compound	space group	system	method	calculated Eg [eV]	lab value
(010)-oriented GeSnO4 surface	Cmmm	10.0 Å thick film	HSE06@PBE	2.26	-
PbSO3	P21/m	(010) surface, 10.6 Å film	r²SCAN	3.49	-
rubidium tantalate (RbTaO3)	P4mm	-	SCAN	2.69	-
Hg4Te3Se	P-43m	-	r²SCANh	0.30	-
Sc2GaAl	Cmmm	-	PW91	0.00	-
NbMo5	Cmmm	(010) surface, 8.9 Å film	PBEsol	0.00	-
GeTiO3	R-3	2D sheet, layer number N = 1	rSCAN	2.08	-
Sn3PtSe8	C2/m	-	LDA	0.32	-
(100)-oriented Ta3B2 surface	P4/mbm	12.4 Å thick film	LDA	0.00	-
CsKAgSbCl6	F-43m	-	PW91	1.34	-
Cu2Sb	-	(001) film, about 12 Å thick, with As for the outermost Sb	PBE	0.00	-
zirconium disilicide (ZrSi2)	-	(001) slab, t ≈ 9 Å, outermost Zr atoms replaced with Hf	PBE	0.00	-
GaBN2	P3m1	-	PBE0	5.53	-
AlGa3As2P2	Cmm2	-	WC	1.15	-
SnGe	F-43m	-	RPBE	0.00	-
InAl2GaSe6	Cm	2D sheet, layer number N = 1	PBE+D3	0.39	-
(11-20)-oriented Al3P2As surface	P3m1	9.9 Å thick film	HSE06	1.60	-
rhombohedral Sb	R-3m	(0001) surface, 14.7 Å film	PBE	0.00	bulk Sb (amorphous): band gap = 0.1 eV
Al3Ga3As4Sb2	Cm	-	PBE0	1.86	-
Ag2GeS3	Cmc21	-	HSE06@PBE	1.44	band gap = 1.98 eV (optical absorption edge)
(11-20)-oriented Cs2TiCl3Br3 surface	R3m	14.8 Å thick film	PBEsol	1.70	-
(10-10)-oriented PtZnSn2 surface	P-3m1	11.4 Å thick film	PBE	0.00	-
CsCl-type RuSi	Pm-3m	-	r²SCAN	0.00	RuSi (P213): band gap = 0.31 eV (activated resistivity)
Sb2SSeTe	Pm	sheet, 1 layer	HSE06@PBE	1.18	-